DFT results

| compound | symmetry | case | expt. | functional | remark | result |
|---|---|---|---|---|---|---|
| BaCaCl2F2 | R-3m | - | - | PET-MAD-S 1.6 (machine-learned potential) | - | elastic constant C11 39.91 GPa; elastic constant C12 37.70 GPa; elastic constant C13 27.14 GPa; elastic constant C33 29.47 GPa; elastic constant C44 13.66 GPa |
| CuRh | Cm | - | - | PBEsol | doubtful: it includes the strain energy of another functional's geometry | formation energy 0.1 eV per atom |
| Bi2FeIrO6 | P4mm | - | - | r2SCAN | - | magnetic moment 0.5 μB per atom |
| NbS8VW2 | Pmm2 | biaxial ε_∥ = +1.6%, (010) plane | - | PBE+D3(BJ) | - | volume 18 Å³ per atom |
| Ga4Se3Te3 | - | atomically thin sheet, with the lattice vectors of Sb4Se3Te3 | - | revTPSS | doubtful: a control may not isolate what it is meant to, or may not be quite as described | electron affinity 4.9 eV |
| Bi2GeSb2Te7 | P3m1 | - | - | rev-vdW-DF2 | - | volume 32 Å³ per atom |
| CrSBr | Pmmn | -1.6% uniaxial strain along [001] | CrSBr (Pmmn): ordered moment = 3.09 μB (for Cr, at 1.8 K, by neutron diffraction, on a powder) | LDA (VWN) | - | largest spin moment on one atom 2.777 μB |
| AlInN2Ti4 | P-6m2 | biaxial ε_∥ = +1.2%, (11-20) plane | - | PBEsol | - | volume 14 Å³ per atom |